Simulation summary

compound	space group	case	experiment	theory	remark	calculated minimum direct band gap [eV]
HfSi2O6	C222	+4.5% shear strain between [001] and [100]	-	HSE06@PBE	-	6.862
rutile SnO2	P42/mnm	-1.5% uniaxial strain along [001]	unstrained SnO2 (rutile, P42/mnm): band gap 3.7 eV	LDA	-	0.970
GaS	R3m	on the lattice of GaSe	unstrained GaS (P63/mmc): smallest direct gap 2.92 eV (modulated reflectance at room temperature)	PBE+D3(BJ)	-	0.841
Al2Ga3InP2As4	P1, triclinic	+1% uniaxial strain along [100]	-	HSE06@PBE	-	1.774
ZrHfSeS3O2	-	sheet, -2% biaxial strain in its plane	-	HSEsol	-	2.010
WO3	Pm-3m, cubic	+1.5% biaxial strain in the (001) plane	unstrained WO3 (P21/c): smallest direct gap 3.5 eV (direct optical gap, photoelectrochemical)	BLYP	-	1.410
Cu2H2OS	Pm, monoclinic	-0.8% uniaxial strain along [010]	-	PBE	doubtful: the gap is so narrow that the bands may be crossed or inverted	0.018
Sc2InAlN4	Cmmm	-	-	r²SCAN0	-	3.113
Lu2AsPO8	I-4m2, tetragonal	+1.6% biaxial strain in the (100) plane	-	PBE0@PBE	-	6.871
WSeS	-	sheet	-	HSE06@PBE	-	2.178
InSc3N4	Cmmm, orthorhombic	+2% uniaxial strain along [001]	-	HSEsol	-	1.744
YKSTe	R3m, rhombohedral	-	-	HSE06	-	2.997
GeSi7	Amm2, orthorhombic	-	-	GFN1-xTB (tight binding)	-	0.417
Sr2ZrHfO6	Amm2	at 2 GPa	-	PBEsol	-	3.832
alpha-Si3N4	-	-1% biaxial strain in the (11-20) plane	unstrained Si3N4 (P31c): optical gap 5.6 eV (powder, diffuse reflectance edge)	HSE06@PBE	-	6.082
Al3GaN4	Pm, monoclinic	+1% biaxial strain in the (010) plane	Al0.75Ga0.25N (alloy, wurtzite, P63mc): band gap 5.25 eV (film, 300 K, deep-UV photoluminescence)	HSE06@PBE	-	4.707